Within MACE-MPA-0 (machine-learned potential), ScGaN2 in P3m1 is found to have an average volume per atom of 13.1 Å3/atom. Within mBJ, SnGe2O6 in C222 is found to have an electron band mass of 0.50 m_e. As measured, unstrained ZnGa2Se4 (I-4) has a band gap of 2.47 eV (powder, 295 K, diffuse reflectance). Within PBEsol, ZnGa2Se4 in I-4 (on the lattice of CdGa2Se4) is found to have a calculated minimum direct band gap of 1.248 eV. Within r2SCAN, Ti5SnN6 in C2/m (+4.5% (001) biaxial strain) is found to have a N(E) within ~0.4 eV of E_F of 0.542 states/eV per atom. Within PBE, Ta10Ge3Si3 in Fmm2 is found to have a N(E) within ~0.4 eV of E_F of 0.373 states/eV per atom. Sn5Ge in Cm (+3.6% (010) biaxial strain) was studied in PBEsol (remark: doubtful), where its N(E) within ~0.4 eV of E_F equals 0.144 states/eV per atom. Within PBE, Ge3C in P-4m2 ([100], [001] shear strain component = +1.2%) is found to have a mean nearest-neighbour distance of 2.186 Å, a min. C–1NN distance of 2.116 Å and a longest C bond length in the first coordination shell of 2.130 Å. CoNiGeSi in Pm (-1% (001) biaxial strain) was studied in LDA, where its longest Ni bond length in the first coordination shell equals 2.776 Å and its (001) out-of-plane strain equals 1.028 %. When HfSiO4 (I41/amd) is measured, the volume is 10.73 Å³/atom (diffraction). hafnium(IV) silicate (HfSiO4) in F-43m was studied in AM05, where its average volume per atom equals 23.0 Å3/atom. Within SCAN, W4Ta in R-3m is found to have a ΔH_f of -0.08 eV atom⁻¹. SnGe2Si3N8 in C2 (+1% (001) biaxial strain) was studied in PBEsol, where its average volume per atom equals 11.2 Å3/atom. cubic dilithium sulfide was studied in PBE, where its elastic stiffness coefficient c44 equals 33.37 GPa, its VRH Poisson's ratio equals 0.182, its polycrystalline longitudinal elastic wave velocity v_l equals 7.200 km/s, its v_t (polycrystal) equals 4.490 km/s and its Debye temperature Θ_D from the average sound velocity equals 590.5 K.